Calculations on MgZnO2 in P-4m2, No. 115 ((001)-plane biaxial strain: +1%) with HSE06@PBE yield a computed energy gap of 3.59 eV. When MgZnO2 (alloy, P63mc) is measured, the band gap is 4.5 eV (film). With GW (G0W0@PBE), we obtain for GeSiO4 in Cmmm (-2% uniaxial strain along [100]) a computed energy gap of 5.19 eV. With DFT (PBEsol), we obtain for Li2TaNbS6 in P4/m, No. 83 a computed energy gap of 0.00 eV. Calculations on SnSi4C5 in R3m, No. 160 ([0001] axis strained uniaxially by -0.8%) with DFT (PBE) yield a computed energy gap of 0.88 eV. Calculations on Sr2TiSnO6 in Fm-3m, No. 225 (constrained to the Sr2ZrSnO6 lattice) with HSEsol yield a computed energy gap of 4.14 eV. Calculations on PtNiAlAs in Pmn21, No. 31 ((001)-plane biaxial strain: +1.5%) with DFT (PBE) yield a computed energy gap of 0.00 eV. Calculations on Ta2NbN3 in Imm2, No. 44 (-2.25% [010] uniaxial strain, lateral dimensions fixed) with DFT (PBEsol) yield a computed energy gap of 0.00 eV. With HSE06+D3(BJ), we obtain for ZrSSe in P63mc, No. 186 (constrained to the MoSSe lattice) a computed energy gap of 0.00 eV. Experimentally, ZrSSe (P-3m1) has a band gap of 1.46 eV (single crystal, n-type, approximate). With r2SCAN meta-GGA, we obtain for Mn2CoPt in P4/mmm, No. 123 a computed energy gap of 0.00 eV. With DFT-LDA, we obtain for BiSbTe3 in C2/m, No. 12 (C2/m ordering, 56% unlike pairs) (remark: doubtful: the gap is so narrow that the bands may be crossed or inverted) a computed energy gap of 0.02 eV. Calculations on In3GaBi4 in P-43m, No. 215 (constrained to the In3GaSb4 lattice) with HSE06 hybrid DFT yield a computed energy gap of 0.00 eV. Calculations on LaLuAl2O6 in I-42m, No. 121 (at 3 gigapascals) with DFT (PBE) yield a computed energy gap of 3.88 eV.